First-principles data

With the RPA on formation and cohesion (on r²SCAN's orbitals), we obtain for monoclinic Mn₃Al₄Si₂ [No. 5] an atomisation energy per atom within the random phase approximation (RPA) of 3.44 eV atom⁻¹.
With the RPA on formation and cohesion (on r²SCAN's orbitals), we obtain for orthorhombic Y₃GeSe₂ [No. 71] an atomisation energy per atom within the random phase approximation (RPA) of 5.36 eV atom⁻¹ and a ΔEf^RPA of -1.79 eV atom⁻¹.
With the RPA on formation and cohesion (on r²SCAN's orbitals), we obtain for orthorhombic BaSi₆ON₈ [No. 44] an atomisation energy per atom within the random phase approximation (RPA) of 5.79 eV atom⁻¹ and a ΔEf^RPA of -1.47 eV atom⁻¹.
Calculations on BiScO4 [Cmmm] with the RPA on formation and cohesion (on r²SCAN's orbitals) yield an atomisation energy per atom within the random phase approximation (RPA) of 4.85 eV atom⁻¹ and a ΔEf^RPA of -2.14 eV atom⁻¹.
Calculations on L10 FeNi [No. 123] with the RPA on formation and cohesion (on r²SCAN's orbitals) yield an atomisation energy per atom within the random phase approximation (RPA) of 4.33 eV atom⁻¹ and a ΔEf^RPA of -0.095 eV atom⁻¹.
With the RPA on formation and cohesion (on r²SCAN's orbitals), we obtain for orthorhombic Sc₂SbO [No. 59] an atomisation energy per atom within the random phase approximation (RPA) of 5.38 eV atom⁻¹ and a ΔEf^RPA of -2.11 eV atom⁻¹.
With the RPA on formation and cohesion (on r²SCAN's orbitals), we obtain for tetragonal Li₂HgGeSe₄ [No. 121] an atomisation energy per atom within the random phase approximation (RPA) of 2.84 eV atom⁻¹ and a ΔEf^RPA of -0.76 eV atom⁻¹.
With the RPA on formation and cohesion (on r²SCAN's orbitals), we obtain for tetragonal Mn₂Ga₅ [No. 127] an atomisation energy per atom within the random phase approximation (RPA) of 2.79 eV atom⁻¹.
With the RPA on formation and cohesion (on r²SCAN's orbitals), we obtain for monoclinic sodium orthothioborate [No. 15] an atomisation energy per atom within the random phase approximation (RPA) of 3.58 eV atom⁻¹ and a ΔEf^RPA of -1.18 eV atom⁻¹.
With the RPA on formation and cohesion (on r²SCAN's orbitals), we obtain for rhombohedral Ba₂PBr [No. 166] an atomisation energy per atom within the random phase approximation (RPA) of 3.85 eV atom⁻¹ and a ΔEf^RPA of -1.83 eV atom⁻¹.
With the RPA on formation and cohesion (on r²SCAN's orbitals), we obtain for tetragonal Ba₂HfO₄ [No. 139] an atomisation energy per atom within the random phase approximation (RPA) of 6.27 eV atom⁻¹ and a ΔEf^RPA of -3.45 eV atom⁻¹.
Calculations on trigonal CaGaGeH [No. 156] with the RPA on formation and cohesion (on r²SCAN's orbitals) yield an atomisation energy per atom within the random phase approximation (RPA) of 3.08 eV atom⁻¹ and a ΔEf^RPA of -0.46 eV atom⁻¹.
With the RPA on formation and cohesion (on r²SCAN's orbitals), we obtain for monoclinic Bi₂O₅ [No. 15] an atomisation energy per atom within the random phase approximation (RPA) of 3.19 eV atom⁻¹ and a ΔEf^RPA of -0.71 eV atom⁻¹.
With the RPA on formation and cohesion (on r²SCAN's orbitals), we obtain for orthorhombic BaInAs [No. 62] an atomisation energy per atom within the random phase approximation (RPA) of 3.29 eV atom⁻¹ and a ΔEf^RPA of -0.93 eV atom⁻¹.
With the RPA on formation and cohesion (on r²SCAN's orbitals), we obtain for orthorhombic PdSn [No. 62] an atomisation energy per atom within the random phase approximation (RPA) of 4.04 eV atom⁻¹.
With the RPA on formation and cohesion (on r²SCAN's orbitals), we obtain for orthorhombic MoGa₂ [No. 63] an atomisation energy per atom within the random phase approximation (RPA) of 4.15 eV atom⁻¹ and a ΔEf^RPA of -0.217 eV atom⁻¹.
With the RPA on formation and cohesion (on r²SCAN's orbitals), we obtain for wolframite-type gallium orthotantalate an atomisation energy per atom within the random phase approximation (RPA) of 6.10 eV atom⁻¹ and a ΔEf^RPA of -2.67 eV atom⁻¹.
Experiment gives GeO2 (P3121) a formation enthalpy of -550 kJ/mol, or -1.9 eV/atom (298 K, thermochemical tables). Experiment gives GeO2 (phase not stated) a cohesive energy of 5.01 eV per atom (heats of formation). With the RPA on formation and cohesion (on r²SCAN's orbitals), we obtain for α-cristobalite GeO2 [P41212] an atomisation energy per atom within the random phase approximation (RPA) of 4.74 eV atom⁻¹ and a ΔEf^RPA of -1.81 eV atom⁻¹.
With the RPA on formation and cohesion (on r²SCAN's orbitals), we obtain for ilmenite-type MnGeO3 [R-3] an atomisation energy per atom within the random phase approximation (RPA) of 4.71 eV atom⁻¹.
Calculations on tetragonal distrontium iridium tetroxide [No. 139] with the RPA on formation and cohesion (on r²SCAN's orbitals) yield an atomisation energy per atom within the random phase approximation (RPA) of 5.00 eV atom⁻¹ and a ΔEf^RPA of -2.124 eV atom⁻¹.
Calculations on tetragonal LiBeP [No. 129] with the RPA on formation and cohesion (on r²SCAN's orbitals) yield an atomisation energy per atom within the random phase approximation (RPA) of 3.35 eV atom⁻¹ and a ΔEf^RPA of -0.69 eV atom⁻¹.
With the RPA on formation and cohesion (on r²SCAN's orbitals), we obtain for monoclinic SrCa₃Ru₄O₁₂ [No. 6] an atomisation energy per atom within the random phase approximation (RPA) of 5.05 eV atom⁻¹ and a ΔEf^RPA of -1.95 eV atom⁻¹.
With the RPA on formation and cohesion (on r²SCAN's orbitals), we obtain for cubic Co₃Ni [No. 221] an atomisation energy per atom within the random phase approximation (RPA) of 4.25 eV atom⁻¹.
Calculations on monoclinic Pt₁₁In₅ [No. 10] with the RPA on formation and cohesion (on r²SCAN's orbitals) yield an atomisation energy per atom within the random phase approximation (RPA) of 5.09 eV atom⁻¹.